DFT results

CaLa2Zr [P-3m1] by PET-OMAD-S (machine-learned potential) (remark: without LO-TO splitting) → highest zone-center phonon frequency 132 cm-1
ReSSe [P-6m2] by r2SCAN+rVV10 → volume 19.4 Å³/atom
Ba2AgSb [Fm-3m], (110) biaxial strain, ε = +1% by MACE-MPA-0 (machine-learned potential) (remark: without LO-TO splitting) → highest zone-center phonon frequency 90 cm-1
K3IBr2 [P-3m1] by DFT (PBE) → elastic constant C13 9.22 GPa, elastic constant C33 18.63 GPa, elastic constant C44 9.32 GPa
ordered In0.5Ga0.5S0.5Se0.5 [R3m], uniaxial [11-20] strain of +3%, laterally clamped by r2SCAN+D3(BJ) → mean electron effective mass 0.15 m_e
ordered ZrS1.8Se0.2 [P3m1], fixed Sn5S9Se cell by DFT (PBE) → calculated band gap 0.42 eV
Cu2WS4 [P-42m], +1.5% biaxial strain in the (001) plane by PBE+D3(BJ) → static dielectric constant 6.6
ordered Mg0.5Zn0.5O [R-3m] by DFT (PBEsol) (remark: doubtful: it includes the strain energy of another functional's geometry) → energy relative to the Pmc21 structure 1.74 meV/atom
AgI [Cmcm], on the lattice of InI by DFT (PBEsol) → calculated smallest direct gap 1.104 eV; vs experimental value: unstrained AgI (wurtzite, P63mc): band gap 2.8 eV (300 K)
Hf3W3Al2C4 [P3m1] by DFT-LDA → density of states within about 0.4 eV of the Fermi level 0.405 states/eV per atom
MgAl2PbO6 [P4/mmm], under 1.5 GPa pressure by DFT (PBE) → density of states within about 0.2 eV of the Fermi level 0.628 states/eV per atom
SnSi5C6 [P3m1], (0001) biaxial strain, ε = +1.5% by GFN1-xTB (tight binding) → volume 11.9 Å³/atom
ordered Ge0.5Si0.5O2 [Cmmm], (001) biaxial strain, ε = +0.8% by rigid-ion Morse (force field) (remark: without LO-TO splitting) → highest zone-center phonon frequency 990 cm-1
CrMoN2 [Pnnm] by DFT (PBE) (remark: doubtful: the cells may differ in a second way, such as a distortion that only some of them made, so their differences needn't come from the stated change) → volume 9.2 Å³/atom
L10 PtHg by DFT (PBEsol) → bulk modulus 179 GPa
ZrSiSe4 [P-4m2], under 4 GPa pressure by DFT (PBEsol) → lattice constant a 4.356 Å, lattice constant c 6.692 Å, density 5.691 g/cm³, mean distance to the nearest neighbour 2.514 Å, shortest distance from Se to its first shell of neighbours 2.483 Å, longest distance from Se to its first shell of neighbours 2.545 Å
La2WO6 [I-42m] by DFT (PBE) → formation energy -2.97 eV/atom; vs experimental value: La2WO6 (phase not stated): formation enthalpy -2807 kJ/mol
LaBiAl2O6 [P4_2/mcm] by HSE06 hybrid DFT (remark: doubtful: it includes the strain energy of another functional's geometry) → energy relative to the I-42m order 3.676 meV/atom
AlB3As4 [Pmm2], under 1.5 GPa pressure by GFN1-xTB (tight binding) → volume 17.0 Å³/atom
MnCd2S3 [I-4m2] by MACE-MPA-0 (machine-learned potential) → formation energy -0.63 eV/atom
Cu2ScGaO4 [P-3m1] by DFT (PBE) (remark: doubtful) → hole mass (harmonic mean over directions) 1.338 m_e
hcp Al by DFT (PBEsol) → lowest optical phonon at the zone centre (negative if imaginary) 147.3 cm⁻¹
ordered In0.5Ga0.25Al0.25Sb [P3m1], (0001) biaxial strain, ε = +1.2% by HSE03 (remark: doubtful: the step to a band edge, which was taken from another method's bands, may not hold here) → calculated band gap 0.00 eV
Ag2CuBi [P3m1] by MACE-MPA-0 (machine-learned potential) → bulk modulus 61 GPa
zinc blende ZnS, (001) biaxial strain, ε = -1% by DFT (PBEsol) → calculated smallest direct gap 2.094 eV; vs experimental value: unstrained ZnS (zinc blende, F-43m): band gap 3.7 eV
InCr2SbO8 [C2/c] by PBE+U → formation energy -1.79 eV/atom
Mn3Fe3Si2 [P-6m2] by PET-OMat-S (machine-learned potential) → formation energy -0.25 eV/atom
delafossite CuRhO2 [R-3m], +3.6% biaxial strain in the (0001) plane by DFT (PBE) → calculated band gap 0.58 eV; vs experimental value: unstrained CuRhO2 (3-layer polytype, R-3m): band gap 1.9 eV (powder, absorption edge in diffuse reflectance)
Hf4Ti3N7 [R-3m], ε_[0001] = +1.5%, uniaxial by r2SCAN meta-GGA → volume 10.8 Å³/atom
CsSrBr3 [P1], under 2 GPa pressure by HSE06@PBE → calculated band gap 5.48 eV
Hg6ZnSeTe6 [R3m], ε_[0001] = +1%, uniaxial by DFT (PBEsol) → energy relative to the unstrained cell 0.566 meV/atom, uniaxial stress, positive in tension 0.570 GPa
ordered PdSe1.5S0.5 [P2_1], +1.5% (001) biaxial strain, out-of-plane dimension fixed by optB88-vdW → calculated band gap 0.00 eV